1. orthorhombic WMoO$_6$ (Pmm2, #25): DFT-r2SCAN (remark: doubtful) directional harmonic mean hole mass ⟨1/m$_h$*⟩⁻¹ 1.679 mₑ
2. rhombohedral In$_3$Al$_2$P$_5$ (R3m, #160): PET-MAD-S 1.6 (machine-learned potential) frequency of the lowest Γ-point optical mode (negative values denote imaginary frequencies) 42.74 cm^-1
3. fcc gold: rSCAN density of electronic states g(E) within roughly 0.4 eV on either side of the Fermi level 0.265 states/eV per atom
4. trigonal MgCdSe$_2$ (P3m1, #156), biaxially strained by -0.75% in the (11$\bar{2}$0) plane: DFT-PBE average volume per atom 28.0 A^3/atom
5. ZrO2 (Pca21): HSE06@PBE calculated smallest direct gap 6.017 eV; vs expt.: ZrO2 (monoclinic, P21/c): smallest direct gap 5.3 eV (electron energy loss spectroscopy)
6. hexagonal LuPtSn (P$\bar{6}$2m, #189), biaxially strained by +3% in the (0001) plane: DFT-r2SCAN perpendicular strain ε$_⊥$ along the (0001) normal -4.278 %
7. tetragonal NbCoNiAl (P4mm, #99): DFT-r2SCAN density of electronic states g(E) within roughly 0.2 eV on either side of the Fermi level 0.579 states/eV per atom, average band velocity magnitude at E$_F$ 3.865 10⁵ m/s, spin polarization near the Fermi level -3.92 %, largest on-site spin moment 0.413 μB
8. molybdenum diselenide, freestanding sheet, both in-plane lattice constants changed by -0.5%: MACE-MPA-0+D3(BJ) (machine-learned potential) energy difference ΔE with respect to the unstrained lattice 0.688 meV atom⁻¹, mean in-plane 2D stress (positive = tensile) -0.726 N/m
9. rhombohedral Sc$_2$CoFeO$_6$ (R3, #146): DFT-PBE largest on-site spin moment 1.091 μB
10. trigonal TiW$_3$C$_2$N$_2$ (P3m1, #156): PET-OMAD-S (machine-learned potential) Voigt–Reuss–Hill shear modulus 199.1 GPa, Young's modulus (Voigt–Reuss–Hill average) 495.8 GPa, elastic tensor component C$_{11}$ 580.9 GPa, elastic tensor component C$_{12}$ 179.4 GPa, elastic tensor component C$_{13}$ 177.2 GPa, elastic tensor component C$_{33}$ 702.0 GPa
11. orthorhombic antimony triselenide (Pnma, #62): revTPSS (remark: doubtful: the k-points may have missed a band edge, or a crossing of bands) CBM effective mass 0.52 mₑ; vs expt.: electron mass 2.2 m_e
12. hexagonal TiNbN$_2$ (P$\bar{6}$m2, #187): MS2 density of electronic states g(E) within roughly 0.2 eV on either side of the Fermi level 0.606 states/eV per atom, average band velocity magnitude at E$_F$ 2.453 10⁵ m/s